DFT results

1. HgCdS2 [P3m1]: GGA-PBEsol cell volume per atom 25 A^3/atom
2. Al2Ga3InN6 [Cm], -1% axial strain in the [100] direction: GGA-PBEsol cell volume per atom 12 A^3/atom
3. NbS2Cl2 [C2/m], -0.8% axial strain in the [100] direction: r2SCAN+D3(BJ) cell volume per atom 21 A^3/atom [experimental value: unstrained NbS2Cl2 (C2/m): volume = 21.90 Å³/atom (diffraction)]
4. MoTaSe2Te2 [P-6m2], -2.4% axial strain in the [1-100] direction: rev-vdW-DF2 cell volume per atom 23 A^3/atom